[r2SCAN+rVV10] BaSeF (P2_1/c, monoclinic): volume = 26.4 Å³/atom
[PBE] ZnMnS2 (I-42d): density = 3.74 g/cm³, energy above competing phases = 10 meV/atom, cohesive energy = 3.49 eV/atom
[r2SCAN+U] FeAlF6 (R-3, rhombohedral): largest atomic moment = 4.13 μB, magnetisation = 0.00 T, lead of parallel spins over the best other order = -2 meV per magnetic atom
[r2SCAN+U, with Eu³⁺ and U = 5 eV] EuPSO7 (P1, triclinic), U: 5, valence: 3: position of the highest filled 4f level by r2SCAN+U = -3.8 eV, position of the lowest empty 4f level by r2SCAN+U = 1.9 eV
[LDA] InBi (P4/nmm, tetragonal): density = 9.44 g/cm³, states at Fermi level = 0.20 per eV per atom
[r2SCAN+rVV10] NaAu3S2 (R-3m, rhombohedral): formation energy = -0.36 eV/atom
[r2SCAN] Ni2OsIr3 (P4/mmm, tetragonal): computed band gap = 0.00 eV
[r2SCAN] GeSi2O6 (I-42d, tetragonal): density = 2.75 g/cm³, energy above competing phases = 40 meV/atom, cohesive energy = 5.94 eV/atom
[r2SCAN] Pr2FeAlO6 (I4/mmm, tetragonal): density = 6.80 g/cm³, energy above competing phases = 69 meV/atom
[PBE] CsGdS2 (R-3m): computed band gap = 1.96 eV
[r2SCAN] SrPdF6 (R-3m, rhombohedral): formation energy = -2.57 eV/atom
[r2SCAN+rVV10] Na3Lu2Cl9 (P1, triclinic): computed band gap = 5.69 eV
[r2SCAN] EuCuSi (P6_3/mmc, hexagonal): volume = 20.9 Å³/atom
[r2SCAN+rVV10] Ag3Au5S4 (P-1, triclinic): volume = 21.4 Å³/atom
[r2SCAN+D4] Y2AlO3Cl3 (C2/m, monoclinic): magnetic moment = 0.00 μB/atom
[PBE] Li5MnN4 (Pmmn, orthorhombic): magnetic moment = 0.00 μB/atom
[r2SCAN] YPt4Be4 (P4/nmm): density = 12.43 g/cm³, energy above competing phases = 12 meV/atom, cohesive energy = 5.58 eV/atom, states at Fermi level = 0.22 per eV per atom
[RPBE against the same mixture] Sr4GeO6 (R-3c, rhombohedral), compare: mixture: energy in RPBE above the mixture of its competing phases = 116 meV per atom
[r2SCAN+rVV10] Sn3(P2S6)S (R3): formation energy = -0.30 eV/atom
[r2SCAN+rVV10] LiIn2AlCl6 (Fm-3m): density = 3.48 g/cm³, energy above competing phases = 28 meV/atom, cohesive energy = 3.42 eV/atom
[rev-vdW-DF2] NbTe3 (Cmcm, orthorhombic): density = 7.48 g/cm³, energy above competing phases = -6 meV/atom, states at Fermi level = 0.48 per eV per atom
[r2SCAN] ScTa4N5 (P63/mmc): magnetic moment = 0.00 μB/atom
[r2SCAN+rVV10] NaNb(AsO4)2 (C2/m): bulk modulus = 46 GPa
[r2SCAN] La3MnAs3O (R3m, rhombohedral): magnetic moment = 0.00 μB/atom
[r2SCAN] (NH4)2NaAlF6 (Fm-3m, cubic): computed band gap = 7.63 eV
[r2SCAN+U] MnCrO4 (Imma) (remark: the magnetic order is undecided): largest atomic moment = 2.73 μB, magnetisation = 0.87 T, size of the spin polarisation at Fermi level = 100 %, lead of parallel spins over the best other order = 4 meV per magnetic atom [measured: Mn0.5Cr0.5O2 (alloy, orthorhombically distorted rutile, CaCl2 type, Pnnm): saturation moment per atom = 0.107 μB]
[HSE06] BaMgSbF (P4/nmm, tetragonal): computed band gap = 1.76 eV
[RPBE] rock-salt LaTe (Fm-3m, cubic), compare: elements: volume in RPBE = 35.07 Å³ per atom, formation energy in RPBE = -1.559 eV per atom [measured: volume = 32.91 Å³/atom (diffraction), formation enthalpy = -279.2 kJ/mol (298 K, Knudsen effusion mass spectrometry)]
[PBEsol with ACBN0's U's] AgCuCl2 (R3m, rhombohedral): mean U of the most electronegative anion's p shell by ACBN0 = 2.8 eV
[r2SCAN] LuSc2Ni3Pb3 (Amm2, orthorhombic): density = 10.36 g/cm³, cohesive energy = 4.29 eV/atom, states at Fermi level = 0.30 per eV per atom
[r2SCAN+U] Li4CoFe3O8 (P1, triclinic): formation energy = -1.84 eV/atom
[r2SCAN+D4] (C2Cl6)(Cl2)2(NH3)2 (P-3m1, trigonal): density = 1.55 g/cm³